When Rb2TiBr4Cl2 (I4/mmm) is calculated with MS1, the computed band gap is 1.99 eV.
When LiVF6 (C2/m) (+2.4% uniaxial strain along [001]) is calculated with DFT-PBEsol (remark: doubtful: two programs disagree under PBEsol), the volume is 13.9 Å³/atom.
We ran DFT-HSE06 on rhombohedral Al4As3In3P4 (R3m) (external pressure of 3 GPa) and found that its computed band gap is 1.43 eV.
We ran DFT-r2SCAN on wurtzite BeO (P63mc) and found that its volume is 6.8 Å³/atom. In experiments on it, the volume is 6.90 Å³/atom (diffraction).